DFT-PBEsol predicts that orthorhombic Ag3AuCu2Sn2 (#38) has a lattice parameter a of 4.609 Å, a lattice constant b of 5.997 Å, a unit cell dimension c of 9.802 Å, a density ρ of 10.85 g cm⁻³ and an average nearest-neighbour interatomic distance of 2.762 Å. Measurements on unstrained BaTiF6 (R-3m) find a = 7.368, c = 7.252 Å (single crystal, single-crystal X-ray diffraction). DFT (r2SCAN) gives rhombohedral BaTiF6 (barium hexafluorotitanate) (#166) (under uniaxial strain of +2.4% in the [11-20] direction) a lattice parameter a of 7.411 Å, a unit cell dimension c of 7.196 Å, a density ρ of 4.288 g cm⁻³, an average nearest-neighbour interatomic distance of 1.981 Å, a minimum first-shell coordination distance d_min of Ti of 1.871 Å and a maximum distance from Ti to its first-shell neighbors of 1.874 Å. When VNi2 (Immm) is measured, a = 2.559, b = 3.549, c = 7.641 Å (diffraction, on the paper's own axes). DFT (r2SCAN) predicts that Pt2Mo-type VNi2 (Immm) (+2% uniaxial strain along [001]) has a lattice parameter a of 2.514 Å, a lattice constant b of 3.475 Å, a unit cell dimension c of 7.688 Å, a density ρ of 8.325 g cm⁻³, an average nearest-neighbour interatomic distance of 2.496 Å and a minimum first-shell coordination distance d_min of Ni of 2.494 Å. DFT (r2SCAN) gives monoclinic RbKO6 (#12) a lattice parameter a of 7.518 Å, a lattice constant b of 5.486 Å, a unit cell dimension c of 6.590 Å, a density ρ of 2.698 g cm⁻³, an average nearest-neighbour interatomic distance of 1.663 Å and a lattice parameter β (conventional cell) of 92.52 degrees. In the lab, F2 (solid) shows a density of 1.9 g/cm³. r2SCAN+D3(BJ) gives F (I4/m) (remark: doubtful) a lattice parameter a of 9.087 Å, a unit cell dimension c of 3.062 Å, a density ρ of 1.997 g cm⁻³, an average nearest-neighbour interatomic distance of 1.400 Å, a minimum first-shell coordination distance d_min of F of 1.400 Å and a maximum distance from F to its first-shell neighbors of 1.400 Å. Experiment gives SnO2 (cassiterite, P42/mnm) a density of 6.99 g/cm³ (pure material). DFT (r2SCAN) gives tetragonal SnO2 (stannic oxide) (#137) a lattice parameter a of 3.550 Å, a unit cell dimension c of 5.428 Å, a density ρ of 7.318 g cm⁻³, an average nearest-neighbour interatomic distance of 2.019 Å and an average distance from Sn to its 4 nearest neighbors of 2.019 Å. hybrid DFT (HSE06) predicts that tetragonal TaPO5 (#129) has a lattice parameter a of 6.455 Å, a unit cell dimension c of 4.008 Å, a density ρ of 5.805 g cm⁻³ and an average nearest-neighbour interatomic distance of 1.604 Å. In the lab, unstrained CaMoO4 (powellite, tetragonal, I41/a) shows a density of 4.256 g/cm³ (X-ray). In the lab, unstrained CaMoO4 (scheelite, I41/a) shows a = 5.226, c = 11.43 Å (298 K, X-ray diffraction). DFT (r2SCAN) predicts that powellite (calcium molybdate) (+1% (001) biaxial strain) has a lattice parameter a of 5.279 Å, a unit cell dimension c of 11.30 Å, a density ρ of 4.221 g cm⁻³, an average nearest-neighbour interatomic distance of 1.888 Å, a minimum first-shell coordination distance d_min of Ca of 2.438 Å and a maximum distance from Ca to its first-shell neighbors of 2.498 Å. r2SCAN+rVV10 predicts that monoclinic SnGe3Se3Te (#6) (-0.8% (001) biaxial strain) has a lattice parameter a of 4.689 Å, a lattice constant b of 3.915 Å, a unit cell dimension c of 11.17 Å, a density ρ of 5.677 g cm⁻³, an average nearest-neighbour interatomic distance of 2.618 Å and a minimum first-shell coordination distance d_min of Ge of 2.543 Å. DFT (r2SCAN) predicts that monoclinic InAl2P2Sb (#8) (under uniaxial strain of -1.2% in the [100] direction) has a lattice parameter a of 13.43 Å, a lattice constant b of 4.136 Å, a unit cell dimension c of 5.858 Å, a density ρ of 3.959 g cm⁻³, an average nearest-neighbour interatomic distance of 2.436 Å and a minimum first-shell coordination distance d_min of Sb of 2.623 Å. r2SCAN+D3(BJ) gives rhombohedral NbS2H (#160) a lattice parameter a of 3.322 Å, a unit cell dimension c of 18.73 Å, a density ρ of 4.399 g cm⁻³ and an average nearest-neighbour interatomic distance of 2.216 Å. HSE06+D3 predicts that rhombohedral Cu2SnBr6 (#148) has a lattice parameter a of 6.757 Å, a unit cell dimension c of 19.54 Å, a density ρ of 4.676 g cm⁻³, an average nearest-neighbour interatomic distance of 2.411 Å, a minimum first-shell coordination distance d_min of Sn of 2.635 Å and a maximum distance from Sn to its first-shell neighbors of 2.635 Å. DFT (r2SCAN) predicts that rhombohedral Si5Ge3Sn2 (#160) has a lattice parameter a of 4.055 Å, a unit cell dimension c of 49.79 Å, a density ρ of 4.186 g cm⁻³, an average nearest-neighbour interatomic distance of 2.433 Å, a minimum first-shell coordination distance d_min of Ge of 2.400 Å and a maximum distance from Ge to its first-shell neighbors of 2.648 Å. DFT (r2SCAN) predicts that TiCoGe (P-6m2) has a lattice parameter a of 4.027 Å, a unit cell dimension c of 2.907 Å, a density ρ of 7.299 g cm⁻³, an average nearest-neighbour interatomic distance of 2.464 Å and an average distance from Co to its 3 nearest neighbors of 2.325 Å. DFT (r2SCAN) gives tetragonal Ti2Zr2N (#123) a lattice parameter a of 4.207 Å, a unit cell dimension c of 4.633 Å, a density ρ of 5.917 g cm⁻³, an average nearest-neighbour interatomic distance of 2.320 Å and an average distance from Ti to its 2 nearest neighbors of 2.103 Å. r2SCAN+D3(BJ) predicts that rhombohedral VSe2 (vanadium diselenide) (#160) (under 2 GPa) has a lattice parameter a of 3.305 Å, a unit cell dimension c of 18.43 Å, a density ρ of 5.968 g cm⁻³, an average nearest-neighbour interatomic distance of 2.475 Å, a minimum first-shell coordination distance d_min of V of 2.473 Å and a maximum distance from V to its first-shell neighbors of 2.478 Å. DFT (r2SCAN) gives tetragonal Ti2Ru (#123) a lattice parameter a of 3.066 Å, a unit cell dimension c of 9.756 Å, a density ρ of 7.127 g cm⁻³, an average nearest-neighbour interatomic distance of 2.674 Å and a shortest Ru nearest-neighbor distance of 2.636 Å. DFT (r2SCAN) predicts that Y2ScInN4 (Cmmm) (at 2.5 GPa) has a lattice parameter a of 6.671 Å, a lattice constant b of 9.483 Å, a unit cell dimension c of 3.358 Å, a density ρ of 6.154 g cm⁻³, an average nearest-neighbour interatomic distance of 2.326 Å and a minimum first-shell coordination distance d_min of Y of 2.369 Å. DFT (r2SCAN) gives BaCaAg2As2 (P-3m1) (-1% biaxial strain in the (11-20) plane) a lattice parameter a of 4.522 Å, a unit cell dimension c of 8.239 Å, a density ρ of 6.132 g cm⁻³, an average nearest-neighbour interatomic distance of 2.834 Å, a minimum first-shell coordination distance d_min of Ag of 2.617 Å and a maximum distance from Ag to its first-shell neighbors of 2.631 Å. hybrid DFT (HSE06) gives monoclinic Cs4H2ClBr (#10) (under 6 GPa) a lattice parameter a of 7.853 Å, a lattice constant b of 4.221 Å, a unit cell dimension c of 7.351 Å, a density ρ of 4.650 g cm⁻³, an average nearest-neighbour interatomic distance of 2.966 Å and a Cs-site bond length averaged over the 6 nearest neighbours of 3.088 Å. DFT (r2SCAN) gives La4Pd3O8 (I4/mmm) a lattice parameter a of 4.140 Å, a unit cell dimension c of 25.69 Å, a density ρ of 7.564 g cm⁻³, an average nearest-neighbour interatomic distance of 2.223 Å, a minimum first-shell coordination distance d_min of O of 2.070 Å and a maximum distance from O to its first-shell neighbors of 2.398 Å. As measured, HfC (Fm-3m) has a = 4.641 Å and a density of 12.7 g/cm³ (ceramic, 298 K). DFT (r2SCAN) predicts that rock-salt hafnium monocarbide (#225) has a lattice parameter a of 4.634 Å, a density ρ of 12.72 g cm⁻³, an average nearest-neighbour interatomic distance of 2.317 Å and an average distance from C to its 6 nearest neighbors of 2.317 Å. DFT (r2SCAN) gives ZrNiCuAl (F-43m) a lattice parameter a of 6.139 Å, a density ρ of 6.902 g cm⁻³, an average nearest-neighbour interatomic distance of 2.658 Å and a shortest Ni nearest-neighbor distance of 2.658 Å. DFT (r2SCAN) gives orthorhombic Si2Ge3C (#44) (under 20 GPa) a lattice parameter a of 3.489 Å, a lattice constant b of 10.65 Å, a unit cell dimension c of 5.003 Å, a density ρ of 5.110 g cm⁻³, an average nearest-neighbour interatomic distance of 2.048 Å and a minimum first-shell coordination distance d_min of C of 1.922 Å. DFT (r2SCAN) gives monoclinic NiPdAg2O4 (#10) a lattice parameter a of 6.122 Å, a lattice constant b of 2.875 Å, a unit cell dimension c of 6.306 Å, a density ρ of 7.366 g cm⁻³, an average nearest-neighbour interatomic distance of 1.981 Å and a lattice parameter β (conventional cell) of 115.3 degrees. DFT (r2SCAN) gives orthorhombic Ag4Zn (#71) a lattice parameter a of 2.859 Å, a lattice constant b of 4.015 Å, a unit cell dimension c of 14.50 Å, a density ρ of 9.911 g cm⁻³ and an average nearest-neighbour interatomic distance of 2.825 Å. When ZrGeO4 (I41/a) is measured, a = 4.866, c = 10.55 Å (X-ray diffraction). DFT (r2SCAN) gives scheelite-type zirconium germanate a lattice parameter a of 4.873 Å, a unit cell dimension c of 10.59 Å, a density ρ of 6.017 g cm⁻³, an average nearest-neighbour interatomic distance of 1.833 Å and an average distance from Zr to its 8 nearest neighbors of 2.210 Å. DFT (r2SCAN) gives hexagonal ScTiSnN (#187) a lattice parameter a of 3.205 Å, a unit cell dimension c of 13.98 Å, a density ρ of 6.026 g cm⁻³ and an average nearest-neighbour interatomic distance of 2.372 Å. DFT (r2SCAN) gives InAl3BAs5 (R3m) a lattice parameter a of 3.960 Å, a unit cell dimension c of 49.01 Å, a density ρ of 4.349 g cm⁻³ and an average nearest-neighbour interatomic distance of 2.368 Å. r2SCAN+D3(BJ) predicts that trigonal Zr2SnPtSe8 (#156) (+2% (0001) biaxial strain) has a lattice parameter a of 3.849 Å, a unit cell dimension c of 23.53 Å, a density ρ of 6.204 g cm⁻³, an average nearest-neighbour interatomic distance of 2.666 Å, a minimum first-shell coordination distance d_min of Se of 2.541 Å and a maximum distance from Se to its first-shell neighbors of 2.720 Å. DFT (r2SCAN) predicts that triclinic KHgBiBr3Cl3 (#1) (remark: doubtful: two programs disagree under PBEsol) has a lattice parameter a of 6.906 Å and a lattice constant b of 7.063 Å. r2SCAN+D3(BJ) predicts that monoclinic InGa5Te3Se3 (#8) (under uniaxial strain of -2% in the [010] direction) has a lattice parameter a of 17.36 Å, a lattice constant b of 3.887 Å, a unit cell dimension c of 10.36 Å, a density ρ of 5.301 g cm⁻³, an average nearest-neighbour interatomic distance of 2.510 Å and a minimum first-shell coordination distance d_min of In of 2.606 Å.